Benchmark for BN (P-6m2)

### Lattice constant a
| source | value | notes |
|---|---|---|
| rVV10 | 2.516 Å | calculated |
| rev-vdW-DF2 | 2.511 Å | calculated |
| r²SCAN+rVV10 | 2.502 Å | calculated |
| experiment | 2.504 Å | α-BN, graphite type |

### Lattice constant c
| source | value | notes |
|---|---|---|
| rVV10 | 6.598 Å | calculated |
| rev-vdW-DF2 | 6.479 Å | calculated |
| r²SCAN+rVV10 | 6.449 Å | calculated |
| experiment | 6.674 Å | α-BN, graphite type |
| experiment | 6.661 Å | α, hexagonal |

### Band gap
| source | value | notes |
|---|---|---|
| GLLB-SC | 7.24 eV | calculated |
| HSE03 | 5.43 eV | calculated |
| QSGW | 7.06 eV | calculated |
| GGA-PBEsol | 4.24 eV | calculated |
| HSE06 | 5.67 eV | calculated |
| optPBE-vdW | 4.40 eV | calculated |
| HSE12 | 6.07 eV | calculated |
| PBE0 | 6.44 eV | calculated |
| GW (G0W0 from r²SCAN) | 6.30 eV | calculated |
| r²SCAN | 4.90 eV | calculated |
| GW (G0W0 from PBE) | 5.95 eV | calculated |
| LDA | 4.19 eV | calculated |
| GGA-PBE | 4.33 eV | calculated |
| AM05 | 4.25 eV | calculated |
| experiment | 6.04 eV | optical gap, deep-UV cryogenic micro-photoluminescence of the exciton |